{"formula": "HgPbSn2Te4", "sg": "P2/m", "xc": "DFT (LDA)", "computed Eg [eV]": 0.00}
{"formula": "tetragonal Pt2 Si1 Sn1 Ti2", "sg": "P4̄m2", "case": "at the lattice parameters of Ti₂Pt₂GeSi", "xc": "DFT-HSE06", "computed Eg [eV]": 1.61}
{"formula": "hexagonal As1 Ge2 Ti3 Zr3", "sg": "P6̄2m", "case": "-1% (0001) biaxial strain", "xc": "r2SCAN+D3(BJ)", "computed Eg [eV]": 0.00}
{"formula": "PbSbTe3", "sg": "P21/m", "xc": "DFT-HSE06", "computed Eg [eV]": 0.00}
{"formula": "rhombohedral Mo1 N3 Ta1 W1", "sg": "R3", "xc": "DFT-HSE06", "computed Eg [eV]": 0.00}
{"formula": "orthorhombic Ga2 S3", "sg": "Imm2", "xc": "DFT-r2SCAN", "computed Eg [eV]": 1.96, "lab value": "Ga2 S3 (monoclinic, Cc): band gap = 3.05 eV (single crystal, 300 K, thermoreflectance)"}
{"formula": "rhombohedral Ba1 I1 O6 Rb1 Sr1", "sg": "R3", "xc": "DFT-HSE06", "computed Eg [eV]": 3.87}
{"formula": "tetragonal Au3 Ba1 In1", "sg": "I4mm", "xc": "DFT-HSE06", "computed Eg [eV]": 0.00}